Simulation summary

Compound, Symmetry, Case, experiment, Method, Remark, Result
rock-salt magnesium selenide, -, "ε_[111] = -3%, uniaxial", -, PET-OMAD-S (machine-learned potential), -, cell volume per atom 20 Å³/atom
beryllium oxide, "I4/m, tetragonal", (001) in-plane biaxial strain of +3%, unstrained BeO (P63mc): volume 6.90 Å³/atom (diffraction), PET-MAD-S 1.6+D3(BJ) (machine-learned potential), -, cell volume per atom 8 Å³/atom
Eu3Zn2Ga, P4/mmm, -, -, r²SCAN, -, total magnetic moment per atom 3.5 μB per atom
solid hydrogen peroxide (HO), -, (110) in-plane biaxial strain of +0.8%, -, DD-r²SCANH, -, calculated minimum direct band gap 10.54 eV
TlCdRhCl₆, "P312, trigonal", -, -, LDA, doubtful: it includes the strain energy of another functional's geometry, formation energy from the elements -1.0 eV atom⁻¹
LaCu₄Ga, "Cmmm, orthorhombic", -, -, LDA, -, formation energy from the elements -0.3 eV atom⁻¹
Ag2LiGaF6, Fm-3m, -, -, r²SCAN, without LO-TO splitting, ω_max(Γ) 571 cm^-1
tin sesquioxide, "P2₁/c, monoclinic", (001) in-plane biaxial strain of -0.75%, -, HSE06, -, calculated band gap 2.1 eV
W₂AuPd₃, "Pmm2, orthorhombic", "ε_[001] = +2.4%, uniaxial", -, LDA, -, electronic density of states near the Fermi level (within about 0.2 eV) 0.545 states/eV per atom
AlB4N5, R3m, -0.5% biaxial strain in the (0001) plane, -, PBEsol, without LO-TO splitting, ω_max(Γ) 1249 cm^-1
silica, "C2, monoclinic", (010) in-plane biaxial strain of -2.4%, unstrained SiO2 (P42/mnm): highest zone-centre phonon 966.2 cm⁻¹ (Raman), HISS, without LO-TO splitting, ω_max(Γ) 1273 cm^-1
NaAuF₆, "R3̄m, rhombohedral", 1.5 GPa, -, AM05, -, lowest optical phonon frequency at Γ (imaginary shown as negative) -78.58 cm^-1
TaWSSe₃, "P3m1, trigonal", -, -, rVV10, -, lowest optical phonon frequency at Γ (imaginary shown as negative) 19.08 cm^-1
ScNb₂Mn₃, "P4/mmm, tetragonal", -, -, MS-PBEl, doubtful: it relaxed to a cell whose proportions differ from the given one's by over 8%, total magnetic moment per atom 0.8 μB per atom
CaSc2ZrO6, R-3, -, -, PBEsol, -, elastic tensor component C13 74.69 GPa; elastic tensor component C33 231.1 GPa; elastic tensor component C44 63.28 GPa; polycrystalline Poisson's ratio ν (Hill average) 0.277; longitudinal wave velocity of the polycrystalline aggregate 7.718 km/s; transverse acoustic velocity v_T in polycrystalline form 4.288 km/s
Zr₃Rh₆Fe₂Co, "C2/m, monoclinic", -, -, PBEsol, not the ground state, lowest optical phonon frequency at Γ (imaginary shown as negative) 86.57 cm^-1
MgPbSe₂, "P3̄m1, trigonal", -, -, PET-OMAD-S (machine-learned potential), -, formation energy from the elements -0.8 eV atom⁻¹
Y2C3N6, C2/m, -, -, PBEsol, -, shear modulus (VRH average) 45.72 GPa; E_VRH 120.3 GPa; polycrystalline Poisson's ratio ν (Hill average) 0.316; longitudinal wave velocity of the polycrystalline aggregate 6.865 km/s; transverse acoustic velocity v_T in polycrystalline form 3.560 km/s
IrPtGeSi, "Pmn2₁, orthorhombic", -, -, PET-OMat-S (machine-learned potential), -, bulk elastic modulus 180 GPa
HfTi₂IrAu₂Al₃, "Amm2, orthorhombic", -, -, PBEsol, -, bulk elastic modulus 155 GPa
Ca₄NSbTe, "Cmcm, orthorhombic", -, -, r²SCAN, -, density 3.855 g/cm³; ⟨d_NN⟩ 2.653 Å; lattice parameter a 6.765 Å; b-axis length 15.94 Å; cell length c 6.769 Å; average distance from the Sb site to its 9 nearest neighbors 3.324 Å
MgAs₂O₆, "P3̄1m, trigonal", -, -, HSE06, -, calculated band gap 5.5 eV
CaPtAl₃, "I4mm, tetragonal", -, -, PBEsol, -, calculated band gap 0.0 eV
TiMoSSe₃, "P3m1, trigonal", -, -, r²SCAN+D3(BJ), -, cell volume per atom 21 Å³/atom
Ba₂LaRuO₆, "R3̄, rhombohedral", "ε_[112̄0] = -1%, uniaxial", -, mTASK, not the ground state, total magnetic moment per atom 0.3 μB per atom
BaCa₃Pd, "Pm3̄m, cubic", -, -, LAK, doubtful, electronic density of states near the Fermi level (within about 0.2 eV) 0.796 states/eV per atom
B₃N₂As, "P3m1, trigonal", 6 GPa, -, PBEsol, -, electrical resistivity at 300 K 16 μΩ cm
SrPdSb, P-6m2, +1% uniaxial strain along [1-100], -, r²SCAN, -, lattice parameter a 4.593 Å; cell length c 4.496 Å; density 6.434 g/cm³; ⟨d_NN⟩ 2.910 Å; distance from antimony to the closest atom in its first coordination shell 2.639 Å; distance from Sb to its farthest first-shell neighbor 2.647 Å
Hf₂N₂S, "P3̄m1, trigonal", -, -, PET-OMAD-S (machine-learned potential), -, elastic tensor component C44 94.79 GPa; polycrystalline Poisson's ratio ν (Hill average) 0.287; longitudinal wave velocity of the polycrystalline aggregate 5.372 km/s; transverse acoustic velocity v_T in polycrystalline form 2.938 km/s; θ_D from elastic constants 405.6 K
Mg2RuGa3, R-3m, -, -, PBEsol, -, electronic density of states near the Fermi level (within about 0.4 eV) 0.398 states/eV per atom
SrZnOTe, "P6₃mc, hexagonal", (101̄0) in-plane biaxial strain of -0.75%, -, r²SCAN+D3(BJ)-ATM, -, calculated minimum direct band gap 2.501 eV
CaRh₂P₂, "I4/mmm, tetragonal", -, "a = 4.018, c = 9.655 Å (ThCr2Si2-type collapsed tetragonal, single crystal, X-ray diffraction)", PBEsol, -, density 6.682 g/cm³; ⟨d_NN⟩ 2.450 Å; lattice parameter a 3.981 Å; cell length c 9.653 Å; average distance from the Ca site to its 20 nearest neighbors 3.232 Å